First-principles data

Compound & Symmetry & Case & Method & Result & lab value \\
\hline
C3 Cl9 N3 & R3, No. 146 & - & r2SCAN+D4 & magnetic moment 0.00 μB per atom & - \\
Ag2 Mn3 O8 & C2/m, No. 12 & - & PBE & calculated band-gap energy 0.00 eV & - \\
As1 Co1 Fe2 & F$\bar{4}$3m, No. 216 & - & r²SCAN & ΔE$_{f}$ -0.01 eV atom⁻¹ & - \\
CsVO$_{3}$ (caesium metavanadate) & Pbcm, No. 57 & - & r2SCAN+U & V/N 19.4 A^3/atom & volume 19.11 Å³/atom (diffraction) \\
Co2 Na1 Ni1 O6 & C2/m, No. 12 & - & r2SCAN+U & magnetic moment 0.00 μB per atom & - \\
Al2 O4 V1 & Imma, No. 74 & - & HSE06 & calculated band-gap energy 2.48 eV & - \\
scheelite sodium rhenate(VII) & - & - & DD-r2SCANH with spin-orbit coupling & DD-r2SCANH minimum direct gap minus fundamental gap 0.00 eV & - \\
Fe3 O6 Rh1 & R3, No. 146 & - & r²SCAN & ρ 5.98 g/cc; formation energy ΔE$_{cp}$ relative to the most competing phases 24 meV/atom; cohesive energy of the solid 5.11 eV atom⁻¹ & - \\
Hf3 Tl1 & R3m, No. 160 & - & r²SCAN & B$_{0}$ 103 GPa & - \\
Cl12 Mg3 W2 & P$\bar{3}$1m, No. 162 & - & r2SCAN+U & maximum local magnetic moment 1.92 μB; saturation magnetization 0.00 T; min(E$_{non}$-FM) − E$_{FM}$ -22 meV per magnetic atom & - \\
Nb3 Ta1 Ti2 & P4/mmm, No. 123 & spin polarization neglected & PBE & ρ 8.65 g/cc; cohesive energy of the solid 6.55 eV atom⁻¹; DOS at E$_{F}$ 2.03 per eV per atom & - \\
As1 Mg1 Na1 & P4/nmm, No. 129 & - & a fit to the RPA's screening (on r2SCAN's bands) & inverse screening length μ 1.09 Å⁻¹ & - \\